Task: estimate the DFT (PBEsol) result for SrPbSiGeO₆ in Pmmm.
Answer: volume per atom 10.6 A^3/atom

Task: estimate the DFT (PBEsol) result for Ta₃NbO₁₀ in Pm.
Answer: volume per atom 13.8 A^3/atom

Task: estimate the MACE-MPA-0 (machine-learned potential) result for Ge in P4₃2₁2.
Answer: transverse elastic wave velocity in the polycrystal 2.579 km/s and Debye temperature from elastic constants 304.8 K
When Ge (Fd-3m) is measured, the Debye temperature is 362 K (below 4 K). When Ge (cubic, Fd-3m) is measured, the transverse speed of sound is 3.207 km/s (0 K).

Q: What does DFT (PBE) give for MnAu2 in I4/mmm (remark: without LO-TO splitting)?
A: The highest optical phonon frequency at Γ is 174 1/cm.

Q: What does DFT-LDA give for Fe₂Ni in I4/mmm?
A: The net magnetic moment μ is 1.87 μ_B/atom.

Q: What does DFT-LDA give for Ge₂SbGaTe₅ in P3m1?
A: The volume per atom is 26.7 A^3/atom.

Q: What does rigid-ion Morse (force field) give for MgZnSnO4 in Imma (at 6 GPa)?
A: The volume per atom is 11.0 A^3/atom.

Q: What does DFT (PBEsol) give for InGa₂AlO₆ in R3?
A: The calculated VBM–CBM gap is 2.61 eV.

Task: estimate the r2SCAN meta-GGA result for PtIn2 in Fm-3m (on the lattice of PtSn2).
Answer: mean density of states in a window of roughly ±0.2 eV centred on EF 0.377 states/eV per atom and Fermi-surface average of vF 11.56 10⁵ m/s

Q: What does DFT (PBEsol) give for Ba3HfTi2O9 in P4/mmm (remark: doubtful)?
A: The hole effective mass mh* harmonically averaged over directions is 1.100 mₑ.

Q: What does DFT (PBE) give for RbF in Pm-3m?
A: The E_f is -2.55 eV per atom.
Measurements on RbF (B1, Fm-3m) find a formation enthalpy of -557.7 kJ/mol (298.15 K).

Q: What does r2SCAN meta-GGA give for VAl in P-6m2 (+1.5% biaxial strain in the (0001) plane)?
A: The calculated VBM–CBM gap is 0.00 eV.

Task: estimate the r2SCAN meta-GGA result for Nb₃CO₂ in P-3m1 (on the lattice of Nb3CN2).
Answer: mean density of states in a window of roughly ±0.2 eV centred on EF 0.376 states/eV per atom

Task: estimate the SCAN result for NaBiTiSnO₆ in R3 (-1% uniaxial strain along [11-20]).
Answer: calculated VBM–CBM gap 2.59 eV

Q: What does PBE+U give for CsK₂Mn₃F₉ in P6₃/mmc?
A: The volume per atom is 16.6 A^3/atom.

Q: What does MACE-MPA-0 (machine-learned potential) give for NiAg2 in I4/mmm (remark: without LO-TO splitting)?
A: The highest optical phonon frequency at Γ is 178 1/cm.

Task: estimate the r2SCAN meta-GGA result for PbCdSe₂ in R-3m.
Answer: E_f -0.66 eV per atom

Task: estimate the PET-OMat-S (machine-learned potential) result for Ge₃Si₃N₈ in Pm (+0.75% biaxial strain in the (100) plane).
Answer: strain energy Es 1.514 meV per atom and average in-plane normal stress (+ tensile, − compressive) 2.775 GPa

Task: estimate the DFT (PBEsol) result for InAl₅ in C2/m (+3% uniaxial strain along [001]).
Answer: volume per atom 17.7 A^3/atom

Q: What does GW (G₀W₀@PBEsol) give for half-Heusler TiPtGe (+1.6% biaxial strain in the (001) plane, other dimensions held)?
A: The calculated VBM–CBM gap is 1.17 eV.

Task: estimate the PET-OMAD-S+D3(BJ) (machine-learned potential) result for SiO₂ in Pccn.
Answer: volume per atom 13.6 A^3/atom
When SiO2 (P3221) is measured, the volume is 12.56 Å³/atom (diffraction).

Task: estimate the r2SCAN meta-GGA result for NaYMn₆O₈ in R3.
Answer: net magnetic moment μ 0.00 μ_B/atom

Task: estimate the DFT-LDA result for TiTaSi₂ in Pmmm (on the lattice of TiVSi2).
Answer: softest optical mode frequency at q = 0 (negative if unstable) 82.31 1/cm

Task: estimate the optB88-vdW result for TaNbN₂ in P-6m2 (+2% uniaxial strain along [0001]).
Answer: volume per atom 11.1 A^3/atom

Task: estimate the r2SCAN meta-GGA result for Ba₃Cr₂O₈ in R-3m (remark: doubtful: it includes the strain energy of another functional's geometry).
Answer: E_f -2.70 eV per atom

Q: What does r²SCAN+rVV10 give for Pb₂ZrTiO₆ in Amm2?
A: The calculated VBM–CBM gap is 2.67 eV.

Q: What does PBE+D3(BJ) give for Janus SnSSe in P3m1 (+2.4% uniaxial strain along [11-20]) (remark: doubtful)?
A: The εs is 19.2.

Task: estimate the DFT-LDA result for CdZn₃SSe₃ in R3m (remark: doubtful).
Answer: ⟨ε∞⟩ 7.358 and directionally averaged long-wavelength refractive index 2.712

Q: What does WC give for rutile SnO2 in P42/mnm?
A: The conduction-band effective mass is 0.16 mₑ.
In the lab, it shows an electron mass of 0.24 m_e (rutile).

Q: What does HSE06 hybrid DFT give for YScAlN₃ in C2/m?
A: The calculated smallest direct gap is 1.533 eV.

Task: estimate the MACE-MPA-0 (machine-learned potential) result for K₃MoBr₆ in Fm-3m.
Answer: volume per atom 37.2 A^3/atom

Task: estimate the DFT (PBE) result for AlSb in Immm.
Answer: mean density of states in a window of roughly ±0.4 eV centred on EF 0.361 states/eV per atom and E − E_rocksalt 19.08 meV per atom